Computed values

r2SCAN gives IrPt (R3̄m) an E_f of 0.09 eV atom⁻¹.
HSE06 gives AlInN₂ (P4/nmm) a calculated minimum direct band gap of 2.642 eV. Measurements on Al0.5In0.5N (alloy, wurtzite, P63mc) find an optical gap of 2.56 eV (film, sputtered on sapphire, degenerate n-type 10^20-10^21 cm-3, Burstein-Moss shifted).
rev-vdW-DF2 gives Zr4S3Se5 (P3m1) (on the lattice of Pt4S3Se5) an average distance from each atom to its closest neighbor of 2.554 Å and an average nearest-neighbor distance at the 6-coordinate Zr site of 2.572 Å.
PBEsol predicts that CdHgZn₂Se₄ (P3m1) (under biaxial strain of +3% in the (0001) plane) (remark: doubtful: the gap is so narrow that the bands may be crossed or inverted) has a calculated minimum direct band gap of 0.117 eV.
PBE gives cubic hafnium oxide (Fm3̄m) a lowest optical-branch frequency at the BZ center (negative for an imaginary mode) of 224.3 cm^-1.
PBEsol gives a two-dimensional crystal of Sc₄Te₃Se₃ an ionization energy of 5.61 eV.
r2SCAN+D3(BJ) gives germanium carbide (P6₃/mmc) (at 2 GPa) an a of 3.202 Å, a cell length c of 6.870 Å, a volumetric mass density of 4.608 g/cm³, an average distance from each atom to its closest neighbor of 1.849 Å, a d_min(Ge–first shell) of 1.849 Å and a d_max from Ge to its first coordination shell of 1.849 Å.
TPSS predicts that HfZrH4 (R-3m) has a calculated bandgap energy of 0.00 eV.
SevenNet-0 (machine-learned potential) predicts that PtSn4-type IrSn₄ has an E_f of -0.23 eV atom⁻¹.
r2SCAN gives Co₂AgCu₃ (Pm) (remark: doubtful: it includes the strain energy of another functional's geometry) an E_f of 0.21 eV atom⁻¹.
GFN1-xTB (tight binding) gives CSi₇ (P3m1) (at 6 GPa) a volume of 18.2 Å³ per atom.
PBEsol predicts that SiGe (P2₁) has a volume of 18.9 Å³ per atom.
PET-MAD-S 1.6 (machine-learned potential) gives ScYN₂ (P4/mmm) a B_0 of 162 GPa.
SCAN gives PdNi (P-6m2) (-1.5% biaxial strain in the (10-10) plane) a total magnetic moment per atom of 0.61 Bohr magnetons per atom.
PBEsol predicts that Ti2V (P-6m2) has a density of electronic states g(E) within roughly 0.2 eV on either side of the Fermi level of 1.412 states/eV per atom and an average Fermi velocity of 2.151 10⁵ m/s.
MEAM (force field) predicts that TiAl₂ (Cmmm) has a volume of 16.5 Å³ per atom. In the lab, TiAl2 (Cmmm) shows a volume of 16.09 Å³/atom (diffraction).